Formula, Space group, Case, Functional, Remark, Result, measured
CoSb2, I4/mcm, -, r2SCAN meta-GGA, -, crystal density 8.745 g/cc; mean nearest-neighbour distance 2.755 angstrom; a-axis lattice constant 6.337 angstrom; cell length c 5.720 angstrom; Co-site bond length averaged over the 10 nearest neighbours 2.776 angstrom, CoSb2 (P21/c): density 8.34 g/cm³ (300 K)
Cs2TiSe3, Cmcm, ε_biax = -1% in the (010) plane, r2SCAN meta-GGA, -, V/N 34.9 A^3/atom, -
LiBS2 (lithium metathioborate), I-42d, -, r2SCAN meta-GGA, -, total (electronic + ionic) dielectric constant 7.5, -
BaMnGe, P4/nmm, -, DFT (PBEsol), without LO-TO splitting, highest phonon wavenumber at q = 0 (without LO–TO splitting) 275 cm^-1, -
BiSeCl (bismuth selenochloride), R3m, -, rev-vdW-DF2, without LO-TO splitting, highest phonon wavenumber at q = 0 (without LO–TO splitting) 189 cm^-1, -
roquesite (copper indium sulfide), -, ε_biax = -3% in the (100) plane, r2SCAN meta-GGA, -, lowest q = 0 optical phonon frequency ν_opt (minus sign if imaginary) 67.26 cm^-1, -
MnCu, P4/mmm, keeping the MnPd lattice, DFT (PBEsol), -, average DOS within approximately ±0.4 eV of the Fermi level 0.678 states/eV per atom; highest Γ-point phonon frequency of the simulation cell 207.1 cm^-1; largest on-site spin moment 3.684 μ_B, -
Ba2IrO4, I4/mmm, -, HSE06 hybrid DFT, without LO-TO splitting, highest phonon wavenumber at q = 0 (without LO–TO splitting) 585 cm^-1, -
In2AlN3, P-3m1, ε_biax = -1.6% in the (0001) plane, r2SCAN0, -, calculated E_g^dir 3.472 eV, -
YTiB4, Immm, -, HISS, -, average DOS within approximately ±0.2 eV of the Fermi level 0.173 states/eV per atom, -
chalcopyrite copper aluminum diselenide, -, ε_biax = -1% in the (100) plane, r2SCAN meta-GGA, -, cell length c 10.94 angstrom; crystal density 4.813 g/cc; mean nearest-neighbour distance 2.402 angstrom; minimum distance from Cu to its nearest neighbors 2.414 angstrom; longest Cu–neighbour distance in the first coordination sphere 2.414 angstrom; out-of-plane strain ε_⊥ for the (100) orientation 1.192 %, "unstrained CuAlSe2 (chalcopyrite, I-42d): a = 5.6, c = 10.91 Å, density 4.7 g/cm³"
Pb2SSe, I-42d, -, B3LYP+SOC, "doubtful: the step to a band edge, which was taken from another method's bands, may not hold here", calculated band gap 1.35 eV, "PbS0.5Se0.5 (alloy, Fm-3m): band gap 0.33 eV (300 K)"
VRh, P2/m, -, r2SCAN meta-GGA, -, V/N 13.4 A^3/atom, VRh (P4/mmm): volume 13.58 Å³/atom (diffraction)
Hf2ZrSe4Te2, P3m1, -, DFT (PBEsol), doubtful: it includes the strain energy of another functional's geometry, enthalpy of formation -1.14 eV atom⁻¹, -
TiSi2-type RuAl2, -, "ε = +1.5% along [010], all other strain components zero", MACE-MPA-0 (machine-learned potential), without LO-TO splitting, highest phonon wavenumber at q = 0 (without LO–TO splitting) 367 cm^-1, -
Cu3Sn, I4/mmm, -, r2SCAN meta-GGA, -, average DOS within approximately ±0.2 eV of the Fermi level 0.223 states/eV per atom, -
Sc2InAl2N5, R-3m, -, DFT (PBEsol), -, direction-averaged hole mass m_h (harmonic mean) 0.609 m_0; VRH shear modulus G 148.6 GPa; E_VRH 364.2 GPa; C11 434.1 GPa; C12 128.3 GPa, -
half-Heusler HfPtGe, -, uniaxially strained by +2.4% along [001], optB88-vdW, -, V/N 19.8 A^3/atom, -
LaO2, C2/m, -, HSE06 hybrid DFT, -, a-axis lattice constant 6.799 angstrom; b 4.102 angstrom; cell length c 6.690 angstrom; crystal density 6.144 g/cc; mean nearest-neighbour distance 2.085 angstrom; β (conventional cell) 98.04 degrees, -
Pb2AlNbO6, Pmm2, -, HSE06 hybrid DFT, -, calculated E_g^dir 2.840 eV, -
Ba3LaN4, I4/mmm, -, HSE12s+SOC, -, average DOS within approximately ±0.2 eV of the Fermi level 0.323 states/eV per atom, -
HfAuAl, F-43m, -, GW (G0W0 from r2SCAN), -, calculated band gap 0.97 eV, -
HfTiZrNi4Sb4, I-4, -, DFT (PBEsol), -, polycrystalline longitudinal elastic wave velocity v_l 5.101 km/s; isotropic aggregate V_S 2.865 km/s; elastic-constant Debye temperature T_D 355.5 K, -
chalcopyrite CdGeP2, I-42d, -1% uniaxial strain along [001], DFT (PBEsol), -, calculated band gap 0.82 eV, unstrained CdGeP2 (I-42d): band gap 1.8 eV